Calculated properties

crystal  symmetry  system  functional  cell volume per atom [Å^3/atom]  expt.
alpha-quartz SiO2  P3221  biaxially strained by -0.5% in the (0001) plane  GGA-PBEsol  12.7  unstrained SiO2 (P3221): volume = 12.55 Å³/atom (diffraction)
monoclinic NaAu7O4  C2/m  -  GGA-PBE  18.5  -
tetragonal Sr2ZrNbO6  P4/mmm  at 6 GPa  SevenNet-l3i5 (machine-learned potential)  13.7  -
γ-InSe  R3m  ε_[11-20] = +1.6%, uniaxial  PBE+D3(BJ)  29.5  -
trigonal LaScO3  P3m1  at 4.5 GPa  GGA-PBEsol  13.1  LaScO3 (Pnma) at ambient pressure: volume = 13.31 Å³/atom (diffraction)
L1₁-ordered PtCu  -  -  PET-OMAD-S (machine-learned potential)  13.4  -
Th2CeO6  Immm  -1.6% uniaxial strain along [001]  r2SCAN+D4  14.1  -
hexagonal LaCrGe3  P63/mmc  -  GGA-PBEsol  18.4  volume = 19.20 Å³/atom (295 K, diffraction)